Simulation summary

At the HSEsol level, Li2HfAs2 (space group P-3m1) shows a calculated VBM–CBM gap of 0.0 eV. According to r2SCAN+rVV10, Na1 O3 V1 (space group R3c) has a bulk modulus B of 106 GPa. At the Boltzmann equation in r2SCAN+rVV10 level, S3 Sb1 Tl3 (space group R3m) (temperature: 300) shows a mean fractional phonon linewidth at T = 300 K from r²SCAN Boltzmann transport calculations of 8.60 %. According to r2SCAN meta-GGA, cubic Sc$_2$O$_3$ (space group Ia$\bar{3}$) has an electronic dielectric permittivity ε$_{el}$ (r2SCAN meta-GGA) of 4.26. Experimentally, it has an electronic permittivity of 3.96 (square of refractive index). At the r2SCAN+U level, Ga1 Na4 O4 V1 (space group R$\bar{3}$m) shows a volume of 14 Å^3/atom. At the r2SCAN+rVV10 level, Ca4SnTe5 (space group R-3m) shows a G of 27 GPa and a Young's modulus E of 67 GPa. At the HSE06 hybrid DFT level, O8 Pt3 Zn2 (space group P4$_3$32) shows a calculated minimum direct energy gap of 2.48 eV and a calculated fundamental gap including spin–orbit effects of 2.55 eV. At the r2SCAN+U level, CuNi3O4 (space group I4/mcm) shows a crystallographic density D$_x$ of 6.82 g/cc and an energy relative to competing phases of 30 meV per atom. At the r2SCAN+rVV10 level, RbNbO3 (space group R3m) (no spin) shows a crystallographic density D$_x$ of 5.56 g/cc and an energy of cohesion of 5.97 eV atom⁻¹. At the AMSET without the carriers' screening of phonons (r2SCAN's bands fitted to HSE06's, with spin-orbit coupling) level, Ag1 Ba1 Sc1 Te3 (space group Cmcm) (temperature: 600, bands: hse06, carriers: electrons, doping: 19) shows an electron mobility at 600 K (AMSET) of 10 cm² V⁻¹ s⁻¹, an electron drift mobility along the second-best axis at T = 600 K from AMSET of 5 cm² V⁻¹ s⁻¹, a Fröhlich scattering fraction for electrons in the impurity-free crystal at 600 K of 100 %, a polar optical phonon scattering rate of electrons in the pure crystal at 600 K of 259.8 per ps, an electron mobility at n = 10¹⁹ cm⁻³ and 600 K (AMSET) of 10 cm² V⁻¹ s⁻¹ and an AMSET n-type conductivity at 600 K for n = 10¹⁹ cm⁻³ of 16 S/cm. According to r2SCAN meta-GGA, Br5 Sn2 Tl1 (space group I4/mcm) has a crystallographic density D$_x$ of 5.40 g/cc, an energy relative to competing phases of -11 meV per atom and an energy of cohesion of 2.79 eV atom⁻¹. At the r2SCAN+rVV10 level, the (011) surface plane of Pb2 Te1 Zr5 (space group Cmcm) shows a workfunction of 3.8 eV. At the r2SCAN+U level, Al2 Mg1 O6 Ti1 (space group R3) shows a volume of 9 Å^3/atom. According to HSE06 hybrid DFT, Cu2B2Se3S (space group C2) has a calculated minimum direct energy gap of 2.36 eV. According to r2SCAN+rVV10, Cs2 F1 Pb1 Sb1 (space group R3m) has a volume of 36 Å^3/atom. At the r2SCAN meta-GGA level, the (100) surface plane of forsterite (Mg$_2$SiO$_4$) shows a surface formation energy of 1.2 J m⁻². According to G₀W₀@r2SCAN, β-Cu$_3$Sb has an inelastic lifetime τ of 2 eV electrons in the G0W0 approximation of 12.4 fs, an inelastic mean free path (IMFP) of 2 eV electrons from G₀W₀ of 13.5 nm, an inelastic mean free path (IMFP) of 5 eV electrons from G₀W₀ of 3.5 nm, a quasihole lifetime at 2 eV from one-shot GW of 16.2 fs and a hole λ$_{inel}$ (2 eV, G₀W₀) of 10.0 nm. At the r2SCAN meta-GGA level, the (21$\bar{3}$0) surface plane of Al1 As1 Be1 Te1 (space group P6$_3$mc) shows a surface formation energy of 0.7 J m⁻². At the r2SCAN+D4 level, Hf3As2Se9 (space group P31m) shows a bulk modulus B of 22 GPa. At the r2SCAN meta-GGA level, KFe2Al3Te2 (space group P2/c) shows an E$_{form}$ of -0.4 eV atom⁻¹. At the r2SCAN+rVV10 level, Ge1 K4 Te4 (space group P$\bar{4}$3n) shows a bulk modulus B of 17 GPa. At the r2SCAN+rVV10 level, Ga1 O4 P1 (space group I$\bar{4}$) shows a volume of 14 Å^3/atom. Measurements on Ga1 O4 P1 (P3121) find a volume of 12.74 Å³/atom (293 K, diffraction). According to G₀W₀@r2SCAN, WC-type MoC has an inelastic lifetime τ of 2 eV electrons in the G0W0 approximation of 12.6 fs, an inelastic mean free path (IMFP) of 2 eV electrons from G₀W₀ of 8.4 nm, an inelastic mean free path (IMFP) of 5 eV electrons from G₀W₀ of 1.7 nm, a quasihole lifetime at 2 eV from one-shot GW of 11.4 fs and a hole λ$_{inel}$ (2 eV, G₀W₀) of 4.6 nm. According to isotropic Eliashberg theory in r2SCAN, B4 Rh1 Ru2 Tc1 (space group P$\bar{6}$m2) (spin-orbit: if heavy) has a superconducting critical temperature T$_c$ (isotropic Migdal–Eliashberg, r2SCAN, with any spin–orbit coupling correction) of 0.0 K.